Experimentally, SiC (3C (zinc blende), F-43m) at ambient pressure has a highest zone-centre phonon of 797.5 cm⁻¹ (292 K, FTIR reflectance). DFT-r2SCAN gives orthorhombic carborundum (Pnnm, No. 58) (3 GPa) (remark: without LO-TO splitting) a maximum zone-center phonon frequency (no LO-TO splitting) of 929 1/cm.
DFT-r2SCAN gives rhombohedral Al3As3In4P4 (R3m, No. 160) (remark: without LO-TO splitting) a maximum zone-center phonon frequency (no LO-TO splitting) of 450 1/cm.
DFT-HSE06 gives tetragonal As4AuZr2 (P-4m2, No. 115) (using the Zr2CuAs4 cell parameters) (remark: without LO-TO splitting) a maximum zone-center phonon frequency (no LO-TO splitting) of 246 1/cm.
PET-OMat-S (machine-learned potential) predicts that CaPb2TeO6 (C2/m) (remark: without LO-TO splitting) has a maximum zone-center phonon frequency (no LO-TO splitting) of 678 1/cm.
DFT-PBEsol gives orthorhombic Ga3TiV2 (Cmmm, No. 65) (under uniaxial strain of +2.4% in the [010] direction, other dimensions fixed) (remark: without LO-TO splitting) a maximum zone-center phonon frequency (no LO-TO splitting) of 308 1/cm.
SevenNet-l3i5 (machine-learned potential) predicts that orthorhombic Rh2Ta (Cmcm, No. 63) (-2.4% biaxial strain parallel to (010)) (remark: without LO-TO splitting) has a maximum zone-center phonon frequency (no LO-TO splitting) of 213 1/cm.
DFT-PBEsol predicts that rhombohedral F6GaSc (R-3, No. 148) (remark: without LO-TO splitting) has a maximum zone-center phonon frequency (no LO-TO splitting) of 648 1/cm.
PET-OMat-S+D3(BJ) (machine-learned potential) predicts that solid hydrogen peroxide (HO) (P41212) (+2.4% biaxial strain in the (110) plane) (remark: without LO-TO splitting) has a maximum zone-center phonon frequency (no LO-TO splitting) of 3168 1/cm.
DFT-r2SCAN predicts that cubic potassium hexafluorotantalate(V) (Fm-3m, No. 225) (remark: without LO-TO splitting) has a maximum zone-center phonon frequency (no LO-TO splitting) of 696 1/cm.
DFT-PBEsol gives tetragonal Al4Co6NbTa (I4/mmm, No. 139) (-2.25% biaxial strain parallel to (001)) (remark: without LO-TO splitting) a maximum zone-center phonon frequency (no LO-TO splitting) of 431 1/cm.
DFT-r2SCAN gives CoAuCu (P3m1) (remark: without LO-TO splitting) a maximum zone-center phonon frequency (no LO-TO splitting) of 239 1/cm.
DFT-PBEsol gives ilmenite-type zinc tin trioxide (-3% biaxial strain parallel to (0001)) (remark: without LO-TO splitting) a maximum zone-center phonon frequency (no LO-TO splitting) of 641 1/cm.
DFT (LDA) gives rhombohedral Ge2SeTe (R3m, No. 160) (remark: without LO-TO splitting) a maximum zone-center phonon frequency (no LO-TO splitting) of 211 1/cm.
DFT-PBEsol gives CoSnCl5F (P1) (at 1 GPa) (remark: without LO-TO splitting) a maximum zone-center phonon frequency (no LO-TO splitting) of 391 1/cm.
Experimentally, ZnO (P63mc) has a highest zone-centre phonon of 552 cm⁻¹ (the silent B1 mode, at 10 K, by inelastic neutron scattering, on a single crystal). DFT-r2SCAN gives B1 zinc monoxide (under uniaxial strain of -1.5% in the [111] direction, other dimensions fixed) (remark: without LO-TO splitting) a maximum zone-center phonon frequency (no LO-TO splitting) of 257 1/cm.
Measurements on unstrained PbS (Fm-3m) find a highest zone-centre phonon of 65.04 cm⁻¹ (300 K, zone-centre TO phonon). r²SCAN+rVV10 gives galena (lead monosulfide) (+1.5% [110]/[001] shear strain) (remark: without LO-TO splitting) a maximum zone-center phonon frequency (no LO-TO splitting) of 67 1/cm.
DFT-PBEsol gives rhombohedral AsB2Ga2Sb3 (R3m, No. 160) (remark: without LO-TO splitting) a maximum zone-center phonon frequency (no LO-TO splitting) of 593 1/cm.
SevenNet-l3i5 (machine-learned potential) gives cubic Co4PtTi (F-43m, No. 216) (remark: without LO-TO splitting) a maximum zone-center phonon frequency (no LO-TO splitting) of 362 1/cm.
DFT-PBEsol predicts that orthorhombic Si2TiV (Pmc21, No. 26) (remark: without LO-TO splitting) has a maximum zone-center phonon frequency (no LO-TO splitting) of 488 1/cm.
DFT-r2SCAN gives monoclinic Al2B2GaP5 (Cm, No. 8) (+1.5% uniaxial strain parallel to [010]) (remark: without LO-TO splitting) a maximum zone-center phonon frequency (no LO-TO splitting) of 688 1/cm.
PET-OMat-S (machine-learned potential) gives cubic FeGeRuTi (F-43m, No. 216) (+1.5% uniaxial strain parallel to [001]) (remark: without LO-TO splitting) a maximum zone-center phonon frequency (no LO-TO splitting) of 263 1/cm.
GFN1-xTB (tight binding) gives BeCu2BrCl3 (Cm) (-2.4% biaxial strain in the (010) plane) (remark: without LO-TO splitting) a maximum zone-center phonon frequency (no LO-TO splitting) of 565 1/cm.
Stillinger-Weber (force field) predicts that rhombohedral Cd5SSe3Te (R3m, No. 160) (remark: without LO-TO splitting) has a maximum zone-center phonon frequency (no LO-TO splitting) of 351 1/cm.
DFT-PBEsol gives tetragonal AgGaGeSe4 (I-4, No. 82) (using the AgGaSiSe4 cell parameters) (remark: without LO-TO splitting) a maximum zone-center phonon frequency (no LO-TO splitting) of 279 1/cm.